ZrHfCN in R3m by DFT (PBEsol) => crystal density 10.19 g/cm³, mean distance to the closest neighbouring atom 2.281 Å, lattice parameter along the a axis 3.241 Å, length of lattice vector c 15.89 Å, ⟨d⟩ from the Zr site to its 6 NNs 2.308 Å
CaPbTi2O5Te in Amm2 by DFT (PBE) => average volume per atom 18 Å³ per atom
HfTaNb2N4 in P2/m, at 5 GPa by SCAN => average volume per atom 11 Å³ per atom
NiAuSi4 in P4/mmm, at 3 GPa by DFT (PBE) => lattice parameter along the a axis 3.874 Å, length of lattice vector c 6.187 Å, crystal density 6.580 g/cm³, mean distance to the closest neighbouring atom 2.406 Å, shortest Au–X distance (X in the first shell) 2.599 Å, longest Au–neighbour distance in the first coordination sphere 2.599 Å
B1 lithium bromide by DFT (PBEsol) (remark: without LO-TO splitting) => maximum zone-center phonon frequency (no LO-TO splitting) 180 1/cm; vs experiment: LiBr (Fm-3m): highest zone-centre phonon = 170 cm⁻¹ (film, far-infrared transmission)
Ba2SnTiO6 in Fm-3m, at 3 GPa by PBEsol+SOC => Hill shear modulus 109.0 GPa, VRH Young's modulus 271.9 GPa, elastic modulus C11 321.6 GPa, elastic modulus C12 108.7 GPa, elastic modulus C44 110.7 GPa
InBAsSb in Pmm2 by DFT (PBE) => crystal density 5.673 g/cm³, mean distance to the closest neighbouring atom 2.309 Å, lattice parameter along the a axis 3.409 Å, cell length b 4.074 Å, length of lattice vector c 6.792 Å, ⟨d⟩ from the B site to its 4 NNs 2.232 Å
ScInGaN3 in Cm by SevenNet-l3i5 (machine-learned potential) => enthalpy of formation -0.7 eV atom⁻¹
SnMgSiGeN4 in Cm, -1% biaxial strain in the (001) plane by r2SCAN meta-GGA (remark: doubtful) => hole effective mass (harmonic mean over directions) 0.645 m_0
InGaSSe, 2D slab, +4.8% uniaxial strain in its plane, at right angles to a shortest lattice vector by HSE06@PBE => computed min. direct gap 1.884 eV
Li2TaNbO6 in R3 by DFT (PBE) => crystal density 5.873 g/cm³, mean distance to the closest neighbouring atom 1.940 Å, lattice parameter along the a axis 5.189 Å, length of lattice vector c 13.96 Å, ⟨d⟩ from the Li site to its 6 NNs 2.180 Å
Nb2Ir3Co3 in P-4m2 by MACE-MPA-0 (machine-learned potential) => enthalpy of formation -0.4 eV atom⁻¹